Simulation summary

Formula; Space group; Case; Theory; Remark; Result; measured
cubic carbon(001) surface; Ia-3, No. 206; H-passivated thin film, t = 4.5 Å; HSE06@PBE; -; IP 4.57 eV; -
rhombohedral Al4P2AsSb(11-20) surface; R3m, No. 160; 8.0 Å thick film; PBE+D3(BJ); -; EA 4.31 eV; -
monoclinic Sn2GeSe6; C2/m, No. 12; 2D slab, 2-layer-thick film; r2SCAN+D3(BJ); -; EA 5.53 eV; -
PbSb2O6-type calcium metaantimonate(11-20) surface; P-31m, No. 162; 7.9 Å thick film; PBE+D3; -; EA 5.41 eV; -
rhombohedral SnGe; R-3m, No. 166; -; GGA-PBEsol; -; ΔEf 0.10 eV per atom; -
trigonal Hf2TiSe6; P-3m1, No. 164; neutral Ti on the Hf site, simulation box of 36 atoms; PBE+D3(BJ); -; "mean radial displacement of the defect's first coordination shell (positive outward) -0.070 Å; displacement d_max of the most displaced host atom 0.074 Å"; -
rock-salt muriate of potash; Fm-3m, No. 225; O dopant on a Cl site, 1/16 substitution; B3LYP; doubtful; calculated width of the largest electronic gap close to EF 3.493 eV; undoped KCl (Fm-3m): band gap 8.5 eV
monoclinic MgZn3O4; Pm, No. 6; -; r²SCAN; -; average volume per atom 11.9 A^3/atom; -